Within PBEsol, magnesium hexafluorogermanate (MgGeF6) (No. 163) is found to have an average volume per atom of 11.6 Å³ per atom.
Within MACE-MPA-0 (machine-learned potential), Hg2Cd4S3Se3 (No. 156) (P = 1 GPa) is found to have an average volume per atom of 27.9 Å³ per atom.
Within r2SCAN, Ta5WTi4 (No. 123) (P = 3 GPa) is found to have an average volume per atom of 17.0 Å³ per atom.
Cs2Ca2H2Cl3F (No. 63) was studied in r2SCAN+SOC, where its average volume per atom equals 25.6 Å³ per atom.
Within PBEsol, Ag6In2BiSb (No. 187) is found to have an average volume per atom of 22.0 Å³ per atom.
Sn3Ge7Si2 (No. 8) (-1% (010) biaxial strain) was studied in PBEsol, where its average volume per atom equals 24.6 Å³ per atom.
Within OFR2, MnP-type palladium monosilicide (No. 62) (P = 3 GPa) is found to have an average volume per atom of 14.4 Å³ per atom. Experiment gives PdSi (Pnma) at ambient pressure a volume of 14.51 Å³/atom (diffraction).
Within SevenNet-l3i5 (machine-learned potential), Ag2Al (No. 65) (+1% uniaxial strain parallel to [010]) (remark: doubtful: it relaxed to a cell whose proportions differ from the given one's by over 8%) is found to have an average volume per atom of 17.2 Å³ per atom.
TaCr5 (Cmmm) was studied in PBEsol, where its average volume per atom equals 12.3 Å³ per atom.
Within PBEsol, indium sulfide (In2S3) (No. 9) (-3% uniaxial strain parallel to [010]) is found to have an average volume per atom of 25.3 Å³ per atom. Experimentally, unstrained In2S3 (R-3c) has a volume of 21.83 Å³/atom (diffraction).
Within HSE06, Cu5Al6 (Immm) is found to have an average volume per atom of 13.9 Å³ per atom.
carbon disulfide (CS2) (No. 60) (P = 2 GPa) was studied in optB88-vdW, where its average volume per atom equals 22.1 Å³ per atom.
Within r2SCAN, WFePt6 (No. 123) is found to have an average volume per atom of 15.0 Å³ per atom.
Within PET-OMat-S (machine-learned potential), ZrNbSiGe (Pmmm) is found to have an average volume per atom of 17.7 Å³ per atom.
VPd5Te (No. 123) was studied in PBEsol, where its average volume per atom equals 16.4 Å³ per atom.
Ti3AuIn2 (No. 123) (+1.5% (001) biaxial strain) was studied in PET-OMat-S (machine-learned potential), where its average volume per atom equals 18.8 Å³ per atom.